{"formula": "Ca3Pb", "sg": "Pm-3m", "xc": "r2SCAN", "remark": "doubtful", "density of states within about 0.4 eV of the Fermi level [states/eV per atom]": 0.223}
{"formula": "Y3Cu2Au", "sg": "P-3m1", "xc": "LDA", "density of states within about 0.4 eV of the Fermi level [states/eV per atom]": 0.697}
{"formula": "fcc Ir", "xc": "LDA", "density of states within about 0.4 eV of the Fermi level [states/eV per atom]": 0.906}
{"formula": "PtBi2", "sg": "Pa-3", "case": "in the PtSb2 lattice", "xc": "PBE", "density of states within about 0.4 eV of the Fermi level [states/eV per atom]": 0.236}
{"formula": "K3Li", "sg": "Fm-3m", "xc": "SCAN", "density of states within about 0.4 eV of the Fermi level [states/eV per atom]": 0.651, "energy of mixing from K and Li in the Im-3m structure [meV/atom]": 92.96}
{"formula": "LuTiRu2", "sg": "Fm-3m", "xc": "rSCAN", "density of states within about 0.4 eV of the Fermi level [states/eV per atom]": 0.494}
{"formula": "TiRu2", "sg": "I4/mcm", "case": "in the TiSb2 lattice", "xc": "r2SCAN", "density of states within about 0.4 eV of the Fermi level [states/eV per atom]": 1.527}
{"formula": "bcc Li", "xc": "WC", "density of states within about 0.4 eV of the Fermi level [states/eV per atom]": 0.492}
{"formula": "LaYS2", "sg": "P4/mmm", "xc": "SCAN", "density of states within about 0.4 eV of the Fermi level [states/eV per atom]": 0.489, "energy of mixing from LaS and YS in the Fm-3m structure [meV/atom]": 49.29}
{"formula": "MgPbSe2", "sg": "P4/mmm", "xc": "revPBE", "density of states within about 0.4 eV of the Fermi level [states/eV per atom]": 0.047}
{"formula": "ZrTa2B6", "sg": "R-3m", "xc": "PBEsol", "density of states within about 0.4 eV of the Fermi level [states/eV per atom]": 0.240, "shear modulus (Hill average) [GPa]": 227.5, "Young's modulus (Hill average) [GPa]": 543.5, "highest zone-centre vibration of the computed cell [cm⁻¹]": 803.8, "Poisson's ratio (Hill average)": 0.195, "longitudinal speed of sound in a polycrystal [km/s]": 7.658}
{"formula": "gamma TiAl", "xc": "PBE+SOC", "density of states within about 0.4 eV of the Fermi level [states/eV per atom]": 0.873}
{"formula": "TaTiC2", "sg": "P4/mmm", "case": "(1+1) SL", "xc": "LDA", "density of states within about 0.4 eV of the Fermi level [states/eV per atom]": 0.286}
{"formula": "rock-salt ScN", "sg": "Fm-3m", "xc": "PBEsol", "density of states within about 0.4 eV of the Fermi level [states/eV per atom]": 0.042, "shear modulus (Hill average) [GPa]": 166.5, "Young's modulus (Hill average) [GPa]": 396.7, "elastic constant C11 [GPa]": 429.9, "elastic constant C12 [GPa]": 106.3, "elastic constant C44 [GPa]": 169.8}
{"formula": "PdAsS", "sg": "P2_13", "case": "in the NiAsS lattice", "xc": "LDA", "density of states within about 0.4 eV of the Fermi level [states/eV per atom]": 0.416}
{"formula": "LaPb3", "sg": "Pm-3m", "xc": "rSCAN", "density of states within about 0.4 eV of the Fermi level [states/eV per atom]": 0.575}
{"formula": "LiMg", "sg": "P4/mmm", "case": "(1+1) SL", "xc": "r2SCAN", "density of states within about 0.4 eV of the Fermi level [states/eV per atom]": 0.383, "Drude plasma energy (mean over directions) [eV]": 7.268, "Drude plasma energy (in the basal plane) [eV]": 7.245, "Drude plasma energy (along c) [eV]": 7.314, "resistivity times mean free path, ρλ (mean over directions) [10⁻¹⁶ Ω m²]": 9.822, "resistivity times mean free path, ρλ (in the basal plane) [10⁻¹⁶ Ω m²]": 9.923}
{"formula": "Mg4AgAu3", "sg": "Im-3m", "xc": "PBE", "density of states within about 0.4 eV of the Fermi level [states/eV per atom]": 0.296, "highest zone-centre vibration of the computed cell [cm⁻¹]": 247.8, "energy of mixing from MgAg and MgAu in the Pm-3m structure [meV/atom]": -4.456}
{"formula": "NiAs2", "sg": "Pa-3", "case": "in the PtAs2 lattice", "xc": "PBE", "density of states within about 0.4 eV of the Fermi level [states/eV per atom]": 0.394}
{"formula": "Zn2SeO", "sg": "P-4m2", "xc": "PBE", "remark": "doubtful", "density of states within about 0.4 eV of the Fermi level [states/eV per atom]": 0.036}
{"formula": "Ir3RhAl4", "sg": "Im-3m", "xc": "PBEsol", "remark": "doubtful", "density of states within about 0.4 eV of the Fermi level [states/eV per atom]": 0.269}
{"formula": "rock-salt HfN", "xc": "PBEsol", "density of states within about 0.4 eV of the Fermi level [states/eV per atom]": 0.298, "Drude plasma energy (mean over directions) [eV]": 9.319, "resistivity times mean free path, ρλ (mean over directions) [10⁻¹⁶ Ω m²]": 6.507, "measured": "HfN (Fm-3m): plasma energy = 8.09 eV (film, 295 K, Drude-Lorentz fit to published optical spectra)"}
{"formula": "L12 PdPt3", "xc": "PBE", "remark": "doubtful", "density of states within about 0.4 eV of the Fermi level [states/eV per atom]": 1.567}
{"formula": "CsCl-type CdAg", "xc": "PBE", "density of states within about 0.4 eV of the Fermi level [states/eV per atom]": 0.258}
{"formula": "HfBe", "sg": "Cmmm", "xc": "PBEsol", "density of states within about 0.4 eV of the Fermi level [states/eV per atom]": 0.308, "shear modulus (Hill average) [GPa]": 73.38, "Young's modulus (Hill average) [GPa]": 185.0, "highest zone-centre vibration of the computed cell [cm⁻¹]": 481.9, "Poisson's ratio (Hill average)": 0.261, "longitudinal speed of sound in a polycrystal [km/s]": 4.637}
{"formula": "rock-salt NbC", "sg": "Fm-3m", "xc": "PBEsol", "density of states within about 0.4 eV of the Fermi level [states/eV per atom]": 0.360, "Drude plasma energy (mean over directions) [eV]": 7.573, "resistivity times mean free path, ρλ (mean over directions) [10⁻¹⁶ Ω m²]": 7.101}
{"formula": "B1 LuN", "xc": "PW91", "density of states within about 0.4 eV of the Fermi level [states/eV per atom]": 0.047}
{"formula": "NbV3", "sg": "Fm-3m", "xc": "PBE", "density of states within about 0.4 eV of the Fermi level [states/eV per atom]": 1.548}
{"formula": "LiCa3", "sg": "Pm-3m", "xc": "PBEsol", "density of states within about 0.4 eV of the Fermi level [states/eV per atom]": 1.032, "highest zone-centre vibration of the computed cell [cm⁻¹]": 212.0}
{"formula": "FeAg3", "sg": "Pm-3m", "xc": "AM05", "remark": "not the ground state", "density of states within about 0.4 eV of the Fermi level [states/eV per atom]": 1.273, "spin polarisation near the Fermi level [%]": -79.02, "largest spin moment on one atom [μB]": 3.088}
{"formula": "Nb", "sg": "Im-3m", "xc": "PBEsol", "density of states within about 0.4 eV of the Fermi level [states/eV per atom]": 1.337}
{"formula": "Li3Ca", "sg": "Pm-3m", "xc": "PBE", "density of states within about 0.4 eV of the Fermi level [states/eV per atom]": 0.752}